DFT results

GLLB-SC gives a 2D slab of ε-gallium monoselenide (1L) an electron effective mass of 0.18 m₀.

When bulk GeTe (R3m) is measured, the optical gap is 0.8 eV (crystalline, approximate absorption edge, probably Burstein-shifted above the true gap). HSE06@PBE predicts that α-germanium(II) telluride(11-20) surface (d_slab = 6.2 Å) has a calculated E_gap of 0.82 eV.

PBE gives a neutral vacant Sc site in ScAg2Al (Fm-3m, #225) (32-atom supercell, elemental reference states) (remark: doubtful: it includes the strain energy of another functional's geometry) an E_f of 1.21 eV.

PBE gives a (10-10) film of ZnTe (about 7 Å thick, with Se for the outermost Te) a calculated minimum direct band gap of 1.967 eV.

r2SCAN predicts that ordered Hf0.5Zr0.5N(100) surface (Pmmn, #59) (d_slab = 6.3 Å) has a density of states N(E) averaged over approximately E_F ± 0.2 eV of 0.548 states/eV per atom.

PBE+D3(BJ) gives Sb2SeSTe (Pm) a formation energy from the elements of -0.25 eV per atom.

r2SCAN0 predicts that O-site F (site 6 of 6) in Mg2Ga3AlO8 (Cm, #8) (dopant: F, 6.25%) has a calculated widest DOS gap near the Fermi level E_F of 3.901 eV and a calculated E_gap (HOMO-LUMO) of 0.000 eV.

PBE predicts that a neutral C interstitial in titanium(III) nitride (TiN) (nitrogen-rich, 32 atoms/cell) has an E_f of 5.55 eV.

r2SCAN+D4 gives Al4TeSSe2 (P3m1, #156) a mean electronic dielectric constant ε_∞ of 6.097.

Experimentally, NbO2 (I41/a) has a volume of 11.72 Å³/atom (diffraction). PBE+D3(BJ) predicts that niobium(IV) oxide (NbO2) (P63/mmc, #194) has a V/N of 12.3 Å³/atom.

r2SCAN predicts that Pb substituting for Ga in a sheet of InGaS2 (1 in 9) (remark: doubtful) has an electron affinity of 5.15 eV.

PBEsol gives a neutral Zr-on-Ti antisite defect in ordered Zr0.5Ti0.5N (R-3m, #166) (cell size N_atoms = 28) a density of states N(E) averaged over approximately E_F ± 0.4 eV of 0.383 states/eV per atom.

PBEsol predicts that tetragonal silicon(IV) sulfide(110) surface (d_slab = 14.0 Å) (remark: doubtful: it includes the strain energy of another functional's geometry) has a γ_surf of 0.76 J/m^2.

PBE gives LaNdH6 (R-3m, #166) a largest single-site spin moment (m_max) of 2.934 Bohr magnetons.

HSE06 predicts that Mg3SSeTe (Imm2) has a calculated E_gap of 2.83 eV.

LDA gives a neutral Al vacancy in GaAlAs2 (Pmc21) (32-atom cell) (remark: doubtful) a net μ_spin per cell of 0.007 Bohr magnetons and a largest single-site spin moment (m_max) of 0.000 Bohr magnetons.

PET-MAD-S 1.6 (machine-learned potential) gives Pb4SnTe5(11-20) surface (R-3m, #166) (d_slab = 4.5 Å) a γ_surf of 0.22 J/m^2.

PBE gives a neutral Lu-on-Au antisite defect in B2 LuAu (Pm-3m, #221) (gold-rich, 32 atoms/cell) an E_f of 4.31 eV.

GFN1-xTB (tight binding) gives In3GaN4 (P-43m) a shear modulus (VRH average) of 35.77 GPa, a Hill-averaged Young's modulus of 93.48 GPa, an energy of mixing ΔE_mix (reference states: InN and GaN, both in space group F-43m) of -39.74 meV per atom, a Poisson's ratio (Voigt–Reuss–Hill average) of 0.307, an empirical-model Hv of 5.401 GPa and a longitudinal wave velocity of the polycrystalline aggregate of 4.594 km s⁻¹.

PBEsol gives YSc3Si6N8O6 (Cm, #8) a calculated E_gap of 2.45 eV.

PBE predicts that GeSc2Se2Te2(010) surface (Imm2, #44) (d_slab = 5.7 Å) has an E_vac − E_VBM of 4.94 eV.

PBE predicts that NaAgLi2H8N4 (C2, #5) (remark: doubtful: it includes the strain energy of another functional's geometry) has an energy of mixing ΔE_mix (reference states: NaLiH4N2 and AgLiH4N2, both in space group Fdd2) of 2.759 meV per atom.

r2SCAN gives A-type lanthanum sesquioxide(10-11) surface (d_slab = 11.8 Å) an E_vac − E_VBM of 2.14 eV.

PBE+D3(BJ) predicts that a sheet of In4Te2SeS (Pm) (1 layer) has an electron effective mass of 0.21 m₀.

Measurements on LiNbO3 (R3c) find a bulk modulus of 112 GPa. PET-OMAD-S (machine-learned potential) predicts that ilmenite-type lithium metaniobate has a bulk modulus of 84 GPa.

r2SCAN gives the (110) surface of niobium monophosphide (NbP) (I41md, #109) (d_slab = 5.9 Å) a γ_surf of 2.25 J/m^2.

PBEsol predicts that O-site N (next to 2 Nb) in Ba2RuNbO6 (P4/mmm, #123) (dopant: N, 16.7%) has a density of states N(E) averaged over approximately E_F ± 0.4 eV of 0.416 states/eV per atom and a spin polarisation near the Fermi level of -0.80 %.

PBE predicts that Co substituting for Pt (6-fold site) in Pt3ZnO6 (Cmmm) (1 in 12) (remark: doubtful) has a net μ_spin per cell of 0.468 Bohr magnetons and a largest single-site spin moment (m_max) of 0.061 Bohr magnetons.

LDA predicts that ZrPtS2Se2 (Pm, #6) has an electron effective mass of 0.36 m₀.

PBE gives Sn2GeC3N8 (Pm, #6) a formation energy from the elements of 0.77 eV per atom.

PET-MAD-S 1.6 (machine-learned potential) predicts that a neutral vacant Zn site in zinc tin diarsenide (ZnSnAs2) (R3m, #160) (28-atom supercell, elemental reference states) has an E_f of 2.76 eV.

r2SCAN gives Ge2ZrTiO8 (P2/m, #10) a calculated E_gap of 1.80 eV.